[revPBE] B2 ScAu: volume = 20.2 Å3/atom [experiment: volume 19.14 Å³/atom (diffraction)]
[revTPSS] cubic Cs2KMnF6: shear modulus of a randomly oriented polycrystal = 15.9 GPa, isotropic Young's modulus = 40.8 GPa, isotropic Poisson ratio ν = 0.283
[r2SCANh] trigonal SrBi2O6 (P-31m, trigonal): cell length a = 5.544 Å, c = 5.359 Å [experiment: a = 5.541, c = 5.34 Å (diffraction)]
[revPBE] kagome CsTi3Bi5: magnetic moment = 0.00 μB per atom
[r2SCAN0] aluminum (Al): bulk elastic modulus = 95 GPa [experiment: bulk modulus 75.5 GPa (293 K, 99.99% purity)]
[revTPSS] gallium phosphide (GaP): E_f = -0.37 eV atom⁻¹ [experiment: formation enthalpy -100 kJ/mol (298 K, thermochemical tables)]
[PBEsol-1/2] cotunnite (lead chloride) (Pnma, orthorhombic), on the r2SCAN+rVV10 structure: calculated bandgap = 5.46 eV [experiment: band gap 4.86 eV (orthorhombic, 5 K, from n=1 and n=2 excitons, assumed hydrogenic, exciton series)]
[optB88-vdW] trigonal lead germanate (Pb5Ge3O11) (P3, trigonal): volume = 17.4 Å3/atom [experiment: volume 16.95 Å³/atom (298 K, diffraction)]